{"compound": "Na2SVO4F3", "space_group": "P-1, No. 2", "system": "neutral sodium vacancy defect (next to 2 F and 5 O), simulation box of 44 atoms", "method": "DFT-HSE06", "remark": "doubtful: the run may have ended in a false, metastable or unconverged electronic or spin state", "computed widest band gap in the vicinity of the Fermi level [eV]": 1.971, "computed energy of the lowest unoccupied state relative to the highest occupied state [eV]": 0.000, "highest spin magnetic moment among all atomic sites [μB]": 1.541}
{"compound": "Nb5MoSn2", "space_group": "P-4m2", "method": "WC", "density of states N(E) averaged over approximately E_F ± 0.4 eV [states/eV per atom]": 1.044}
{"compound": "MoMnFeAl", "space_group": "F-43m, No. 216", "method": "MACE-MPA-0 (machine-learned potential)", "min. optical phonon freq. at Γ (imag. as negative) [cm⁻¹]": 180.3}
{"compound": "Si6CSn3Ge2", "space_group": "C2, No. 5", "method": "DFT-r2SCAN", "mean interatomic distance between germanium and its 4 nearest neighbouring atoms [Å]": 2.467, "mean interatomic distance between tin and its 4 nearest neighbouring atoms [Å]": 2.555}
{"compound": "Zn6S3Se2Te", "space_group": "P3m1, No. 156", "system": "neutral sulfur vacancy defect (site 3 of 3), vs. pure elements, 36 atoms/cell", "method": "DFT-PBEsol", "ΔE_f [eV]": 3.71}
{"compound": "Ba2UCoS6", "space_group": "Fm-3m, No. 225", "system": "neutral uranium vacancy defect, simulation box of 40 atoms", "method": "DFT-HSE06", "net magnetic moment of the simulation cell (spin only) [μB]": 0.014, "highest spin magnetic moment among all atomic sites [μB]": 0.002}
{"compound": "Sn2TiO4", "space_group": "P42/mbc", "system": "As substituting for Ti, 1 in 4", "method": "DFT-r2SCAN", "remark": "doubtful: the k-mesh, or the interpolation on it, may be too coarse", "computed widest band gap in the vicinity of the Fermi level [eV]": 0.440, "lab value": "Sn2TiO4 (P42/mbc): optical gap = 1.5 eV (roughly, the onset of the photovoltage, at an unstated temperature, by surface photovoltage spectroscopy, on a powder)"}
{"compound": "K2NiF4-type calcium orthosilicate", "system": "tungsten substituting for silicon, substituted fraction x = 1/5", "method": "DFT-r2SCAN", "remark": "doubtful: two programs disagree under PBEsol", "highest spin magnetic moment among all atomic sites [μB]": 0.990}
{"compound": "SnGeHf2Br12", "space_group": "C2/m", "method": "r2SCAN+rVV10", "calculated density [g cm⁻³]": 4.969, "average nearest-neighbour interatomic distance [Å]": 2.634, "lattice parameter along the a axis [Å]": 13.20, "b-axis lattice constant [Å]": 11.48, "unit cell dimension c [Å]": 6.798, "angle β between the conventional lattice vectors a and c [deg]": 101.9}
{"compound": "Nb3Te2", "space_group": "I4/mmm, No. 139", "method": "HSE06+D3(BJ)", "density of states N(E) averaged over approximately E_F ± 0.2 eV [states/eV per atom]": 0.343}
{"compound": "CaAu2Ge2", "space_group": "I4/mmm", "system": "neutral Ca-on-Au antisite, 25-atom cell, from the pure elements", "method": "BEEF-vdW", "remark": "doubtful: it includes the strain energy of another functional's geometry", "ΔE_f [eV]": 0.01}
{"compound": "Hf2MoSi2", "space_group": "P4/mbm, No. 127", "method": "DFT (LDA)", "density of states N(E) averaged over approximately E_F ± 0.4 eV [states/eV per atom]": 0.354}
{"compound": "CsCl-type IrAl", "system": "zirconium substituting for iridium, substituted fraction x = 1/16", "method": "DFT-HSE06", "substitutional energy [eV]": 3.88}
{"compound": "Y4Ga2N", "space_group": "I4/mmm, No. 139", "method": "PET-OMat-S (machine-learned potential)", "bulk modulus B_0 [GPa]": 72}
{"compound": "InGa2Al2As5", "space_group": "Cm, No. 8", "method": "DFT-PBEsol", "remark": "doubtful: the cell and its end members may not have kept one structure", "mixing energy relative to In3Al2As5 and Ga3Al2As5 in the C2/m structure [meV atom⁻¹]": 5.804}
{"compound": "Mg2IrZn2(1 1 0)", "space_group": "C2/c, No. 15", "system": "t_film = 8.5 Å", "method": "DFT-r2SCAN", "density of states N(E) averaged over approximately E_F ± 0.2 eV [states/eV per atom]": 0.360}
{"compound": "HfZr6In", "space_group": "P4/mmm, No. 123", "system": "neutral hafnium self-interstitial, simulation box of 32 atoms", "method": "r2SCAN+SOC", "density of states N(E) averaged over approximately E_F ± 0.4 eV [states/eV per atom]": 1.056}
{"compound": "anatase titanium(IV) oxide", "space_group": "I41/amd, No. 141", "system": "rhodium substituting for titanium, substituted fraction x = 1/10", "method": "PBEsol+U", "net magnetic moment of the simulation cell (spin only) [μB]": 1, "highest spin magnetic moment among all atomic sites [μB]": 0.586}
{"compound": "PdAu3Sn6", "space_group": "P21/c", "method": "BEEF-vdW", "remark": "doubtful: it includes the strain energy of another functional's geometry", "E_form [eV per atom]": -0.11}
{"compound": "AuAlClBr3", "system": "iodine substituting for bromine (site 2 of 3) in a sheet, substituted fraction x = 1/18", "method": "TASK", "remark": "doubtful", "E_vac − E_CBM [eV]": 2.76}
{"compound": "ordered Hf0.5Ti0.5Al", "space_group": "P4/mmm, No. 123", "system": "neutral interstitial hydrogen, simulation box of 32 atoms", "method": "rMS-RPBEl", "density of states N(E) averaged over approximately E_F ± 0.4 eV [states/eV per atom]": 0.720}
{"compound": "SrPtIn(0 0 1)", "space_group": "P213, No. 198", "system": "t_film = 10.5 Å", "method": "DFT (LDA)", "vacuum work function [eV]": 3.84}
{"compound": "In2AlF6", "space_group": "C2/m, No. 12", "system": "oxygen substituting for fluorine (2-fold site), 4.17% O doping", "method": "DFT-r2SCAN", "remark": "doubtful: the cells may differ in a second way, such as a distortion that only some of them made, so their differences needn't come from the stated change", "average distance from the dopant atom to the nearest neighboring atom [Å]": 1.755}
{"compound": "MgZnCdS2Se", "space_group": "Cc, No. 9", "method": "PET-MAD-S 1.6 (machine-learned potential)", "polycrystalline transverse sound velocity [km/s]": 2.274, "Θ_D (elastic) [K]": 265.8}
{"compound": "bridgmanite (magnesium metasilicate)", "system": "arsenic substituting for magnesium, substituted fraction x = 1/8", "method": "MVS", "net magnetic moment of the simulation cell (spin only) [μB]": 1.001, "highest spin magnetic moment among all atomic sites [μB]": 0.478}
{"compound": "Zr3Ta5C8", "space_group": "Cm, No. 8", "system": "neutral tantalum vacancy defect (site 2 of 5), simulation box of 48 atoms", "method": "DFT-PBEsol", "density of states N(E) averaged over approximately E_F ± 0.4 eV [states/eV per atom]": 0.260}
{"compound": "Ba2Ir3O8", "space_group": "C2/m, No. 12", "system": "neutral iridium self-interstitial, simulation box of 26 atoms", "method": "DFT-PBEsol", "remark": "doubtful: the average over energy may be far from the value at the Fermi level itself, and can even change the other way", "density of states N(E) averaged over approximately E_F ± 0.4 eV [states/eV per atom]": 0.436}
{"compound": "CdAtCl", "space_group": "C2, No. 5", "method": "DFT-PBEsol", "remark": "doubtful", "hole effective mass (harmonic mean over directions) [m0]": 1.420}
{"compound": "Sc3Ga2Al3N8", "space_group": "P3m1", "system": "Fe substituting for Ga (site 2 of 2), 1 in 6", "method": "DFT-HSE06", "computed widest band gap in the vicinity of the Fermi level [eV]": 3.153, "computed energy of the lowest unoccupied state relative to the highest occupied state [eV]": 3.153, "net magnetic moment of the simulation cell (spin only) [μB]": 5, "highest spin magnetic moment among all atomic sites [μB]": 3.936}
{"compound": "Y3Sc2In3N8", "space_group": "Cm, No. 8", "system": "neutral nitrogen vacancy defect (site 4 of 8), vs. pure elements, 32 atoms/cell", "method": "DFT-PBEsol", "ΔE_f [eV]": 2.23}
{"compound": "In2Sn2O7", "space_group": "C2/m, No. 12", "method": "MACE-MPA-0 (machine-learned potential)", "isotropic shear modulus μ (Hill approximation) [GPa]": 32.52, "Young's modulus E in the Hill approximation [GPa]": 86.81, "highest phonon frequency at q = 0 for the cell used in the calculation [cm⁻¹]": 820.3, "Poisson's ratio (Voigt–Reuss–Hill average)": 0.335, "speed of sound (longitudinal, polycrystalline) [km/s]": 4.815, "polycrystalline transverse sound velocity [km/s]": 2.400}
{"compound": "U3Ga5", "space_group": "Cmmm, No. 65", "method": "BEEF-vdW", "density of states N(E) averaged over approximately E_F ± 0.4 eV [states/eV per atom]": 1.743, "isotropic shear modulus μ (Hill approximation) [GPa]": 50.35, "Young's modulus E in the Hill approximation [GPa]": 129.6, "Poisson's ratio (Voigt–Reuss–Hill average)": 0.287}